C16H16Cl4N2O6U (P-1): calculated and measured properties

Volume
- calculated, r2SCAN+rVV10: 11.73 Å³/atom
- lab: 12.55 Å³/atom (298 K, diffraction)